Computed values

Measurements on Pb (Fm-3m) find a volume of 30.33 Å³/atom (diffraction).
Task: estimate the PBE result for Pb (Fm-3m).
Answer: volume 31.8 Å3/atom

Task: estimate the PBEsol result for Al2AsSb (R3m) (+0.5% biaxial strain in the (0001) plane).
Answer: volume 26.2 Å3/atom

Task: estimate the PBEsol result for TiHf2CN2 (Pm, No. 6).
Answer: volume 11.0 Å3/atom

Task: estimate the PBEsol result for ordered Mg0.25Hg0.75O (Pm, No. 6).
Answer: volume 16.0 Å3/atom

Q: What does PBEsol give for AlGe2TaO6 (P4/mmm, No. 123)?
A: The volume is 11.4 Å3/atom.

Q: What does LDA give for Sr2HfRuO6 (P4/mcc)?
A: The volume is 12.4 Å3/atom.

Measurements on ScCuO2 (P63/mmc) find a volume of 12.78 Å³/atom (11 K, diffraction).
Task: estimate the MACE-MPA-0 (machine-learned potential) result for ScCuO2 (P-6m2, No. 187).
Answer: volume 12.4 Å3/atom

Q: What does SevenNet-0 (machine-learned potential) give for CoFeF4 (Cmmm, No. 65)?
A: The volume is 12.5 Å3/atom.

Q: What does PBEsol give for SnCsClI2 (P4/mmm, No. 123)?
A: The volume is 42.0 Å3/atom.

Task: estimate the MACE-MPA-0 (machine-learned potential) result for SnTiSr2O6 (P4/mmm, No. 123) (at 2.5 GPa).
Answer: volume 12.8 Å3/atom

Experimentally, Al2O3 (R-3c) has a volume of 8.53 Å³/atom (diffraction).
Q: What does PBE give for Al2O3 (R3m)?
A: The volume is 9.4 Å3/atom.

Q: What does rigid-ion Morse (force field) give for ZnMg2O3 (P-3m1, No. 164) (+1% biaxial strain in the (0001) plane)?
A: The volume is 9.5 Å3/atom.

Task: estimate the PBEsol result for SnSi5C6 (P3m1, No. 156) (+1.5% biaxial strain in the (10-10) plane).
Answer: volume 11.5 Å3/atom

Task: estimate the PET-MAD-S 1.6 (machine-learned potential) result for BaSrTi2O6 (Amm2) (+3% biaxial strain in the (001) plane).
Answer: volume 12.8 Å3/atom

Q: What does rev-vdW-DF2 give for Ge5HfN8 (I-4)?
A: The volume is 12.3 Å3/atom.

As measured, AlAsO4 (P3121) has a volume of 13.66 Å³/atom (diffraction).
Q: What does PET-OMat-S (machine-learned potential) give for quartz-type AlAsO4?
A: The volume is 14.6 Å3/atom.

Task: estimate the MACE-MPA-0 (machine-learned potential) result for MnBeN2 (P63/mmc, No. 194).
Answer: volume 7.3 Å3/atom

Q: What does MACE-MPA-0 (machine-learned potential) give for PdCo2Si6 (P-3m1, No. 164)?
A: The volume is 14.0 Å3/atom.

Task: estimate the PBE result for Sn2Lu2O7 (Fd-3m, No. 227).
Answer: volume 13.1 Å3/atom

Task: estimate the PBE result for Cu2Co3 (P3m1, No. 156) (-1% biaxial strain in the (0001) plane).
Answer: volume 11.1 Å3/atom

Q: What does PBE give for Mn2Ba2OSe2F2 (I4/mmm, No. 139) (no spin)?
A: The volume is 17.9 Å3/atom.

Q: What does PBE give for NbTaC (P21/m, No. 11)?
A: The volume is 14.1 Å3/atom.

Q: What does PBEsol give for W2TeMoO12 (Pmmm) (at 3 GPa)?
A: The volume is 13.5 Å3/atom.

Q: What does r²SCAN give for ordered Zn0.2Hg0.8S (I-4m2, No. 119)?
A: The volume is 24.6 Å3/atom.

Q: What does PBE give for Ni6CoMn (Pmm2, No. 25) (+1.5% uniaxial strain along [001])?
A: The volume is 11.2 Å3/atom.

Task: estimate the PBE result for TiZr2Pb3O9 (Amm2, No. 38) (-4.5% biaxial strain in the (100) plane).
Answer: volume 13.5 Å3/atom

Q: What does PBE give for CdZrCSe (P3m1) (+2% uniaxial strain along [0001])?
A: The volume is 23.5 Å3/atom.

Task: estimate the PBEsol result for ordered Ga0.5Al0.5Sb (P3m1, No. 156).
Answer: volume 29.0 Å3/atom

Q: What does r²SCAN+D3(BJ)-ATM give for NbRu2IrO8 (Imm2)?
A: The volume is 10.8 Å3/atom.

Q: What does MACE-MPA-0 (machine-learned potential) give for TiIn (P-6m2)?
A: The volume is 20.1 Å3/atom.

Q: What does PBE give for Ni7Co2Fe2Mn (Pmmm, No. 47)?
A: The volume is 11.2 Å3/atom.

Task: estimate the r²SCAN result for ordered Cd0.6Hg0.4Te (R3m, No. 160) (at 1 GPa).
Answer: volume 34.6 Å3/atom